Measurements on MgO (Fm-3m) find a volume of 9.44 Å³/atom (diffraction). tetragonal MgO [P4₂/mnm, No. 136] was studied in r2SCAN, where its V/N equals 12.3 Å³/atom.

hexagonal GaTi₄N₂S [P-6m2, No. 187] was studied in r2SCAN, where its V/N equals 12.5 Å³/atom.

hexagonal ZnLiHf [P-6m2, No. 187] was studied in r2SCAN, where its in-plane ρλ product equals 28.28 10⁻¹⁶ Ω m² and its ρ0λ along c equals 5.892 10⁻¹⁶ Ω m².

tetragonal CrTi₄ [I4/m, No. 87] (biaxially strained by +1.5% in the (001) plane) was studied in HSE06, where its min. optical phonon freq. at Γ (imag. as negative) equals 111.8 cm^-1.

rhombohedral Nb₃HfO₆ [R-3, No. 148] was studied in PBEsol (remark: without LO-TO splitting), where its ω_max(Γ) equals 776 cm^-1.

Within r²SCAN+D3(BJ), Se2PtS6 [C2/m] is found to have an effective mass of electrons of 0.49 m0.

Within revTPSS, tetragonal TiSi₄C₅ [I-4, No. 82] (remark: doubtful) is found to have a harmonic average of the effective mass of holes over crystal directions of 1.240 m0.

SrCa2SSe2 [Immm] was studied in vdW-DF3-opt1, where its ΔHf equals -2.20 eV per atom.

Within LDA, tetragonal BiHfAl [P4/nmm, No. 129] (remark: doubtful: it includes the strain energy of another functional's geometry) is found to have a ΔHf of -0.19 eV per atom.

Within PET-MAD-S 1.6 (machine-learned potential), tetragonal ordered Sn₀.₁₂₅Si₀.₈₇₅ [P-4m2, No. 115] (biaxially strained by +2.4% in the (001) plane) is found to have an average lattice thermal conductivity at room temperature of 44.76 W/mK, a phonon thermal conductivity perpendicular to the c-axis at room temperature of 55.13 W/mK, a phonon thermal conductivity along the c-axis at room temperature of 24.00 W/mK and an isotropic average of the lattice thermal conductivity tensor at room temperature in the absence of isotopic disorder of 49.09 W/mK.

tetragonal BaLiOH [P4/nmm, No. 129] was studied in mBEEF (remark: doubtful), where its harmonic average of the effective mass of holes over crystal directions equals 0.985 m0.

trigonal Ni₂MoP₂ [P-3m1, No. 164] was studied in MACE-MPA-0 (machine-learned potential), where its ΔHf equals -0.45 eV per atom.

monoclinic Al₂InNSb₂ [Cm, No. 8] (using the InGa₂NSb₂ cell parameters) was studied in HSE03, where its electronic DOS in a window of about ±0.2 eV centered on the Fermi energy equals 0.114 states/eV per atom.

Within PET-OMAD-S (machine-learned potential), MgHg5S5Se [Cm] is found to have a Debye characteristic temperature from elastic data of 164.9 K.

Sr2Ca4TeSe2S3 [C2] was studied in r²SCAN+D3(BJ), where its direction-averaged optical dielectric constant equals 4.878 and its n_avg (long-wavelength limit, mean over directions) equals 2.209.

rhombohedral ordered GaP₀.₂As₀.₈ [R3m, No. 160] was studied in PBEsol, where its effective mass of electrons equals 0.04 m0.

Within mBEEF, tetragonal VY₂AsO₈ [I-4m2, No. 119] is found to have a ΔHf of -3.02 eV per atom.

monoclinic ordered Al₁.₅In₀.₅SiS [C2, No. 5] was studied in r2SCAN, where its direction-averaged optical dielectric constant equals 9.040 and its n_avg (long-wavelength limit, mean over directions) equals 3.007.

Within HSE06+D3, monoclinic ordered BCl₀.₅Br₂.₅ [Pm, No. 6] (external pressure of 4 GPa) is found to have a min. optical phonon freq. at Γ (imag. as negative) of 46.92 cm^-1.

Within LDA, tetragonal NiIrYP₂ [I-4m2, No. 119] is found to have a ΔHf of -1.01 eV per atom.

Within PBEsol, rhombohedral Zn₂Mo [R-3m, No. 166] is found to have a V/N of 14.4 Å³/atom.

Within PBEsol, tetragonal Ag₄OBrI [I4mm, No. 107] is found to have a V/N of 20.4 Å³/atom.

Within HSE06, rhombohedral ordered Rb₂S₀.₅Se₀.₅ [R-3m, No. 166] (remark: doubtful) is found to have a harmonic average of the effective mass of holes over crystal directions of 2.763 m0.

tetragonal SnMgN₂ [I4₁/amd, No. 141] was studied in r2SCAN (remark: without LO-TO splitting), where its ω_max(Γ) equals 603 cm^-1.